Calculated properties

## hcp Hf in P63/mmc
DFT-PBE results
longitudinal speed of sound: 3.72 km/s
transverse speed of sound: 2.06 km/s
Debye temperature: 242 K
measured: longitudinal speed of sound = 3671 m/s (hcp, 293 K), transverse speed of sound = 2000 m/s, or 2 km/s (hcp), Debye temperature = 252 K (99.96% purity)

## rhombohedral elemental antimony
RPBE results
longitudinal speed of sound: 2.86 km/s
transverse speed of sound: 1.72 km/s
Debye temperature: 164 K
measured: longitudinal speed of sound = 3140 m/s (rhombohedral, 293 K), transverse speed of sound = 1800 m/s (α-As type), Debye temperature = 200 K (0 to 300 K, approximate value)

## Ti2GeC MAX phase in P63/mmc
vdW-DF-cx results
longitudinal speed of sound: 7.46 km/s
transverse speed of sound: 4.46 km/s
Debye temperature: 623 K
measured: Debye temperature = 625 K (211 MAX phase, calorimetric)

## berthierite (FeSb₂S₄) in Pnma
vdW-DF3-opt2 results
longitudinal speed of sound: 4.37 km/s
transverse speed of sound: 2.45 km/s
Debye temperature: 298 K
measured: Debye temperature = 247 K (orthorhombic berthierite, ceramic, calorimetric, heat capacity below 6 K)

## CsCl-type thallous bromide
optB88-vdW results
longitudinal speed of sound: 2.29 km/s
transverse speed of sound: 1.19 km/s
Debye temperature: 125 K
measured: longitudinal speed of sound = 2.13 km/s (298 K), transverse speed of sound = 1.096 km/s (CsCl type, single crystal, 298 K, Hill average of single-crystal constants, ultrasonic pulse), Debye temperature = 114 K (from elastic constants)

## Zn₂EuP₂ in P3̄m1
vdW-DF2 results
longitudinal speed of sound: 4.33 km/s
transverse speed of sound: 2.53 km/s
Debye temperature: 298 K

## Ni₁₃Nd₃B₂ in P6/mmm
rVV10 results
longitudinal speed of sound: 5.35 km/s
transverse speed of sound: 2.85 km/s
Debye temperature: 397 K
measured: Debye temperature = 285.9 K (calorimetric)

## tetradymite-type Sb₂Te₂Se in R3̄m
optB86b-vdW results
longitudinal speed of sound: 3.18 km/s
transverse speed of sound: 1.87 km/s
Debye temperature: 190 K

## zinc-blende InAs in F-43m
revPBE results
longitudinal speed of sound: 3.87 km/s
transverse speed of sound: 2.18 km/s
Debye temperature: 230 K
measured: longitudinal speed of sound = 4.28 km/s, transverse speed of sound = 2.35 km/s, Debye temperature = 248 K

## rutile NiF2 in P42/mnm
DFT-PBE results
longitudinal speed of sound: 5.90 km/s
transverse speed of sound: 2.95 km/s
Debye temperature: 427 K
measured: longitudinal speed of sound = 6.147 km/s (rutile, 300 K, isotropic Hill average from single-crystal elastic constants, ultrasonic pulse), transverse speed of sound = 3.088 km/s (rutile, 300 K, isotropic Hill average from single-crystal elastic constants, ultrasonic pulse), Debye temperature = 461.9 K (rutile, 300 K, from elastic constants, from Hill average sound velocities at room temperature, ultrasonic pulse)

## beta-GaS in P63/mmc
DFT-r2SCAN results
longitudinal speed of sound: 3.56 km/s
transverse speed of sound: 2.14 km/s
Debye temperature: 193 K
measured: Debye temperature = 215 K (hexagonal)

## CoLuC₂ in Amm2
r²SCAN+D4 results
longitudinal speed of sound: 5.96 km/s
transverse speed of sound: 3.40 km/s
Debye temperature: 497 K
measured: Debye temperature = 444 K (orthorhombic CeNiC2-type, calorimetric, low temperature specific heat)